1. WN (I4/mmm), (001) biaxial strain, ε = +2.4%: PBE theoretical band gap 0.00 eV
2. ferroelectric orthorhombic HfO2, (010) biaxial strain, ε = +0.8%: WC theoretical band gap 4.25 eV [lab value: unstrained HfO2 (phase not stated): band gap 5.55 eV]
3. GeSb2S2Te2 (R3m): rVV10 theoretical band gap 0.19 eV
4. VYO3 (Pm-3m): PBE (remark: not the ground state) theoretical band gap 0.00 eV [lab value: VYO3 (orthorhombic distorted perovskite, Pnma): band gap 1.6 eV (single crystal, spectroscopic ellipsometry)]